First-principles data

Crystal & Space group & Case & Functional & Remark & Result & experiment \\
\hline
tetragonal Ga$_2$CuSc$_2$ & P4/mbm & - & DFT (PBEsol) & - & volume 17.3 Å³/atom & - \\
orthorhombic IrGe & Pnma & - & PET-OMat-S (machine-learned potential) & - & formation energy -0.32 eV/atom & formation enthalpy -66.21 kJ/mol (direct synthesis calorimetry) \\
monoclinic AlAg$_2$Te$_3$ & Cc & (010) surface, film thickness 6.6 Å & r2SCAN+SOC & - & density of states within about 0.2 eV of the Fermi level 0.671 states/eV per atom & - \\
rhombohedral W$_2$Nb$_2$O$_{11}$ & R$\bar{3}$m & two-dimensional crystal, 2L & EV93 & - & ionization energy 8.58 eV & - \\
orthorhombic SnCdPbTe$_3$ & Imm2 & (100) surface, film thickness 8.8 Å & r2SCAN meta-GGA & - & electron affinity 4.27 eV & - \\
tetragonal NiCs$_2$Cl$_5$ & I4mm & (100) surface, film thickness 18.0 Å & vdW-DF2 & - & net magnetic moment 0.12 μB/atom & - \\
monoclinic carborundum (SiC) & Cm & substitutional B impurity at the C site (BC) (site 3 of 7), x_B = 7.14% & DFT (PBEsol) & - & density of states within about 0.4 eV of the Fermi level 0.055 states/eV per atom & - \\
monoclinic Ag$_2$Sr$_2$Ge & C2/c & (010) surface, film thickness 6.0 Å & rev-vdW-DF2 & doubtful: it includes the strain energy of another functional's geometry & surface energy 0.82 J/m2 & - \\
rhombohedral Sc$_4$C$_2$F & R$\bar{3}$m & (11$\bar{2}$0) surface, film thickness 8.2 Å & HSE06 hybrid DFT & - & computed band gap 0.00 eV & - \\
monoclinic Y$_6$P$_5$As & C2/m & (010) surface, film thickness 6.0 Å & HSE06 hybrid DFT & doubtful: it includes the strain energy of another functional's geometry & surface energy 1.74 J/m2 & - \\
trigonal Al$_3$Ga$_3$P$_5$Sb & P3m1 & neutral vacancy on the Ga sublattice (VGa) (site 1 of 3), pure-element reservoirs, 36-atom supercell & DFT (PBEsol) & - & formation energy 3.75 eV & - \\
Ca3Pt2Ni7 & R-3m & neutral Ca vacancy (16-fold site), 36-atom cell & HSE12 & - & density of states within about 0.4 eV of the Fermi level 0.224 states/eV per atom; spin polarisation near the Fermi level 3.42 %; largest spin moment on one atom 1.051 μB & - \\